Simulation summary

We ran DFT-r2SCAN on a neutral Au vacancy in Y3AuZn2 (P4/mmm) (24-atom cell) and found that its density of states within about 0.4 eV of the Fermi level is 0.734 states/eV per atom.
We ran DFT-HSE06 on the Pd2NiAu(10-10) surface (R-3m) (4.8 Å thick film) (remark: doubtful: it includes the strain energy of another functional's geometry) and found that its surface energy is 1.49 J/m2.
We ran DFT-HSE06 on Hf4In2BN (P-3m1) and found that its density of states within about 0.4 eV of the Fermi level is 0.295 states/eV per atom.
We ran HISS on TaMnCo2 (Fm-3m) and found that its density of states within about 0.2 eV of the Fermi level is 0.368 states/eV per atom, its spin polarisation near the Fermi level is 85.99 % and its largest spin moment on one atom is 3.973 μB.
When the neutral calcium vacancy in CaPdAs2 (P2_1/m) (32-atom supercell) is calculated with DFT-r2SCAN, the mean outward shift of the defect site's first shell of neighbours is -0.007 Å and the largest shift of a host atom is 0.104 Å.
We ran DFT-r2SCAN on Si substituting for C in Nb2C (P-3m1) (1 in 9) and found that its density of states within about 0.4 eV of the Fermi level is 0.472 states/eV per atom.
When the MnNiSn(110) surface (F-43m) (4.1 Å thick film) is calculated with PBEsol+SOC, the work function is 4.32 eV.
When NaGeP (P6_3mc) is calculated with DFT-r2SCAN, the volume is 21.6 Å³/atom.
We ran DFT-r2SCAN on Hf6GaBi2 (P-62m) and found that its volume is 21.9 Å³/atom.
When the neutral selenium vacancy (6-fold site) in In6Se3S2 (C2/m) (relative to the pure elements, supercell of 33 atoms) is calculated with PET-OMAD-S (machine-learned potential), the defect formation energy is 1.73 eV.
When CuBi4Te7 (P-3m1) is calculated with HSE06+D3(BJ), the density of states within about 0.4 eV of the Fermi level is 0.359 states/eV per atom.
When AgSn2Sb3 (Cc) is calculated with DFT-PBEsol, the lattice constant a is 7.873 Å, the lattice constant b is 13.72 Å and the lattice constant c is 7.888 Å.
We ran DFT-HSE06 on the Ba2CdTeO6(110) surface (Fm-3m) (5.9 Å thick film) and found that its electron affinity is 4.03 eV.
We ran DFT-PBEsol on the (110) surface of TiO2-II (Pbcn) (3.5 Å film) and found that its ionization energy is 7.67 eV. Experimentally, TiO2 (P42/mnm) has an ionisation energy of 8.2 eV ((110) face).
When the (001) surface of Hf2Zr3N5 (I4/mmm) (11.3 Å film) is calculated with DFT-PBEsol, the theoretical band gap is 0.00 eV.
When MnV2B4 (Imm2) is calculated with DFT-r2SCAN, the density of states within about 0.4 eV of the Fermi level is 0.356 states/eV per atom, the spin polarisation near the Fermi level is 5.66 %, the largest spin moment on one atom is 2.488 μB and the energy of mixing from Mn3B4 and V3B4 in the Immm structure is -10.47 meV/atom.